With r²SCAN+rVV10, we obtain for orthorhombic barium hydroxide (Ba(OH)$_2$) (Pnma, #62) a volume of 13.6 Å³/atom. When Ba(OH)2 (P21/c) is measured, the volume is 12.40 Å³/atom (150 K, diffraction).